Computed values

Ca2Mg2PAsI2 [P2/m] was studied in HISS+SOC, where its directionally averaged hole effective mass (harmonic mean) equals 0.401 m_e. Sr2AsI [R-3m] (+3% uniaxial strain along [1-100]) was studied in r2SCAN (remark: without LO-TO splitting), where its maximum zone-center phonon frequency (no LO-TO splitting) equals 153 cm⁻¹. Within PET-OMAD-S (machine-learned potential), Ca₂AgInSe₄ [I-42m] (remark: without LO-TO splitting) is found to have a maximum zone-center phonon frequency (no LO-TO splitting) of 220 cm⁻¹. BaPbF4 [P4/mmm] was studied in SG4, where its theoretical lowest direct band-gap energy E_dir equals 4.914 eV. PbGeSi₆ [Amm2] was studied in MS2 (remark: doubtful: it includes the strain energy of another functional's geometry), where its formation energy from the elements equals 0.2 eV per atom. ScWO₄ [Cmmm] was studied in r2SCAN, where its frequency of the lowest Γ-point optical mode (negative values denote imaginary frequencies) equals 115.9 cm⁻¹. Ta2Mo [P-3m1] was studied in BEEF-vdW, where its formation energy from the elements equals -0.1 eV per atom. Mg6CdO7 [R-3m] was studied in PBEsol, where its elastic stiffness coefficient c33 equals 332.3 GPa, its elastic stiffness coefficient c44 equals 93.01 GPa, its isotropic Poisson ratio (VRH) equals 0.227, its longitudinal wave speed cL in a polycrystal equals 8.165 km s⁻¹, its polycrystalline shear wave velocity equals 4.851 km s⁻¹ and its ΘD (elastic) equals 745.9 K. Within r2SCAN, TiNbCoSi₂ [I-4m2] (at 2.5 GPa) is found to have a mean atomic volume of 15 Å³ per atom. Within r2SCAN, CaAl₂P₂ [R-3m] (on the lattice of CaAl2As2) is found to have a mean nearest-neighbour distance of 2.602 Å and an average distance from the P site to its 3 nearest neighbors of 2.500 Å. sodium metagallate (NaGaO₂) [I-42d] (-1% biaxial strain in the (100) plane) was studied in PBEsol, where its frequency of the lowest Γ-point optical mode (negative values denote imaginary frequencies) equals 145.2 cm⁻¹, its ⟨ε∞⟩ equals 3.201 and its orientationally averaged refractive index in the long-wavelength limit equals 1.789. Within HSE06+D3(BJ), dehydroxylated pyrophyllite (Al2Si4O11) [P-1] (+0.75% biaxial strain in the (001) plane) is found to have a theoretical lowest direct band-gap energy E_dir of 6.140 eV, a ΔE vs. the undeformed cell of 1.287 meV atom⁻¹ and an average in-plane stress (tensile positive) of 2.193 GPa. Within r2SCAN-L, TaAuAl [P63/mmc] is found to have a mean atomic volume of 17 Å³ per atom. Within HSE06, anti-NiAs-type niobium mononitride (+1.5% uniaxial strain along [1-100], other dimensions held) is found to have a theoretical band-gap energy of 0.0 eV. Experimentally, unstrained NbN (Fm-3m) has a band gap of 0 eV (a metal, no gap). Ti₂Rh [I4/mmm] (+1% biaxial strain in the (100) plane) was studied in PBEsol, where its density of states N(E) averaged over approximately EF ± 0.2 eV equals 0.491 states/eV per atom, its avg. Fermi velocity vF equals 3.999 10⁵ m/s, its ΔE vs. the undeformed cell equals 2.778 meV atom⁻¹ and its average in-plane stress (tensile positive) equals 2.971 GPa. Hf₂Zr₄TiVN₄ [Imm2] was studied in HSE06, where its formation energy from the elements equals -1.2 eV per atom. Within r2SCAN, YAlN₂ [P3m1] is found to have a directionally averaged hole effective mass (harmonic mean) of 1.806 m_e. Sc₂NiZn [Amm2] was studied in r2SCAN, where its frequency of the lowest Γ-point optical mode (negative values denote imaginary frequencies) equals 135.6 cm⁻¹. Within r2SCAN, Sc4IrPd3 [P4/mmm] (remark: doubtful) is found to have a density of states N(E) averaged over approximately EF ± 0.2 eV of 0.506 states/eV per atom. Ga₅AlAs₂Sb₄ [P3m1] was studied in HSE06, where its theoretical band-gap energy equals 0.2 eV. Within WC, ScInAuAl [Pmmm] (on the lattice of ScInGaAl) (remark: doubtful) is found to have an avg. Fermi velocity vF of 6.611 10⁵ m/s. Ti₃NbAl₄ [C2] was studied in BEEF-vdW, where its mean atomic volume equals 16 Å³ per atom. TaIrZn [Imm2] (on the lattice of TaIrAu) was studied in HSE06, where its density of states N(E) averaged over approximately EF ± 0.2 eV equals 0.524 states/eV per atom and its avg. Fermi velocity vF equals 4.699 10⁵ m/s. Nb₄Rh₄Bi₃Sb [P-43m] was studied in HSE06, where its density of states N(E) averaged over approximately EF ± 0.4 eV equals 0.450 states/eV per atom, its spin polarization ratio near the Fermi energy equals 65.85 %, its maximum local spin moment equals 1.672 μ_B and its alloy formation enthalpy from the F-43m parent compounds NbRhSb and NbRhBi equals -19.23 meV atom⁻¹.